compound; space group; system; method; volume per atom [Å3/atom]; experiment
Co2Mn0.75Ta0.25Al; Fm-3m, No. 225; random solid solution; DFT-r2SCAN; 11.8; -
Ni5Ge3; C2/c, No. 15; -; DFT-r2SCAN; 12.1; -
Sr3Si0.375Ge0.625O; Pnma, No. 62; random solid solution; r²SCAN+rVV10; 25.4; -
MgTe0.244Se0.756; F-43m, No. 216; random solid solution; r²SCAN+rVV10; 27.7; -
BaSrZnGa; R3m, No. 160; -; r²SCAN+rVV10; 36.1; -
EuSnP; P4/nmm; -; r²SCAN+rVV10; 26.0; volume = 26.73 Å³/atom (diffraction)
LuV0.25Cr0.75O3; Pnma, No. 62; random solid solution; r²SCAN+U; 10.7; -
SrRuSbO6; P-31m, No. 162; random solid solution; DFT-r2SCAN; 14.2; -
Ta2.5V2.5Ge3; I4/mcm, No. 140; random solid solution; DFT-r2SCAN; 15.2; -
MgAl2Te4; R-3m, No. 166; -; r²SCAN+rVV10; 30.9; -
Co2Mn0.25Zr0.75Sn; Fm-3m, No. 225; random solid solution; DFT-r2SCAN; 14.8; -
PdCrTe4; P2/m, No. 10; -; r²SCAN+rVV10; 25.5; -